DFT results

w-BN (P63mc) | DFT (PBEsol) | bulk modulus 385 GPa [lab value: bulk modulus 410 GPa (wurtzite)]
TiVC$_2$ (titanium vanadium carbide) (P$\bar{4}$m2, tetragonal) | DFT (PBEsol) | elastic Debye temperature 557.0 K
GaAl$_2$PN$_2$ (P3m1, trigonal) | DFT (PBEsol) | bulk modulus 130 GPa
wurtzite magnesium selenide, 4.5 GPa | DFT (PBEsol) | change in volume -7.673 %
Mg$_3$NF$_3$ (Pm$\bar{3}$m, cubic), (111) biaxial strain, ε$_∥$ = +2.4%, ε$_⊥$ = 0 | DFT-LDA | calculated band gap 3.5 eV
B1 lanthanum antimonide | DFT-LDA | volume 33 Å³ per atom [lab value: volume 33.93 Å³/atom (diffraction)]
TiMo$_3$Al$_2$C$_2$ (titanium molybdenum aluminum carbide) (P3m1, trigonal) | DFT (PBEsol) | lowest optical phonon at the zone centre (negative if imaginary) 84.88 cm⁻¹ | resistivity from phonons at 300 K (in the basal plane) 13.48 μΩ cm | resistivity from phonons at 300 K (along c) 194.8 μΩ cm | electron-phonon coupling constant λ 0.277 | electrons' mean free path at 300 K 8.434 nm
Ba-Sr compound Ba$_7$Sr (Fm$\bar{3}$m, cubic) | PET-OMAD-S (machine-learned potential) | volume 58 Å³ per atom
MgZnSe$_2$ (magnesium zinc selenide) (R$\bar{3}$m, rhombohedral), +3.38% [11$\bar{2}$0]/[0001] shear strain | DFT (PBEsol) (remark: without LO-TO splitting) | top optical phonon 270 cm⁻¹
antifluorite Mg2Sn (Fm-3m), at 3 GPa | MACE-MPA-0 (machine-learned potential) | lowest optical phonon at the zone centre (negative if imaginary) 209.8 cm⁻¹
Heusler LiNi$_2$Sn | PET-OMAD-S (machine-learned potential) | lowest optical phonon at the zone centre (negative if imaginary) 153.9 cm⁻¹
Y4BiAs3 (Pm-3m) | PET-OMAD-S (machine-learned potential) | transverse speed of sound in a polycrystal 2.584 km/s | elastic Debye temperature 290.4 K